DFT results

r2SCAN+rVV10 predicts that SiP (C2/m, No. 12) (remark: without LO-TO splitting) has a highest zone-center phonon of 553 cm⁻¹. As measured, SiP (Cmc21) has a highest zone-centre phonon of 554 cm⁻¹ (polarised Raman). r²SCAN gives Ba<sub>2</sub>Si<sub>3</sub>O<sub>8</sub> (P2<sub>1</sub>/c, No. 14) (T/K = 300) a lattice thermal conductivity within one 100 nm grain (a) of 1.1 W/(m K), a lattice thermal conductivity within one 100 nm grain (b) of 2.0 W/(m K) and a lattice thermal conductivity within one 100 nm grain (c) of 1.1 W/(m K). r²SCAN predicts that Mg<sub>5</sub>CdO<sub>6</sub> (C2/m, No. 12) has a formation energy of -2.6 eV per atom. r2SCAN+U predicts that Ti<sub>7</sub>O<sub>13</sub> (P-1, No. 2) has an energy above hull of 3 meV/atom and a density of 4.23 g/cm³. r2SCAN+rVV10 gives RbTbSe<sub>2</sub> (R-3m, No. 166) (T/K = 600) a frequency below which heat is carried (50%) of 52 cm-1 and a frequency below which heat is carried (90%) of 104 cm-1. r²SCAN gives NiC<sub>4</sub>N<sub>6</sub> (P4<sub>2</sub>/mnm, No. 136) a mean phonon frequency (Ni) of 209 cm-1, a mean phonon frequency (C) of 844 cm-1 and a mean phonon frequency (N) of 614 cm-1. r²SCAN gives L12 PdCu<sub>3</sub> a superconducting temperature at other mu star (0.10) of 0.00 K and a superconducting temperature at other mu star (0.16) of 0.00 K. r2SCAN+U and HSE06 gives Sc2TiVO6 (R3) a static dielectric constant of 20. r²SCAN predicts that C40 CrSi<sub>2</sub> (P6<sub>2</sub>22, No. 180) has a thermal expansion at 300 K (a) of 8.0 ppm/K, a thermal expansion at 300 K (b) of 8.0 ppm/K and a thermal expansion at 300 K (c) of 6.5 ppm/K. As measured, it has a linear thermal expansion coefficient of 14.58 10⁻⁶/K (in the basal plane, 295 to 800 K, powder X-ray diffraction) and a linear thermal expansion coefficient of 7.51 10⁻⁶/K (along c, 295 to 800 K, powder X-ray diffraction). HSE06 + spin-orbit coupling gives mobile holes (h⁺) in SrBiF<sub>7</sub> (P2<sub>1</sub>/m, No. 11) (remark: The holes are so heavy that they may hop rather than move in bands, which the calculation assumes) a Seebeck coefficient at 900 K (doping 1e+18 per cm³) of 872 μV/K, a Seebeck coefficient at 900 K (doping 1e+19 per cm³) of 674 μV/K, a Seebeck coefficient at 900 K (doping 1e+20 per cm³) of 476 μV/K and a Seebeck coefficient at 900 K (doping 1e+21 per cm³) of 280 μV/K. r²SCAN predicts that Li2ZrN2 (P-3m1) has a rms displacement at 298 K (Li, c) of 0.087 Å, a rms displacement at 298 K (Li, perpendicular to c) of 0.096 Å, a rms displacement at 298 K (Zr, c) of 0.072 Å, a rms displacement at 298 K (Zr, perpendicular to c) of 0.055 Å, a rms displacement at 298 K (N, c) of 0.065 Å and a rms displacement at 298 K (N, perpendicular to c) of 0.064 Å. r2SCAN+U+rVV10 predicts that Ge2WF8 (P-1) (remark: without LO-TO splitting) has a highest zone-center phonon of 636 cm⁻¹.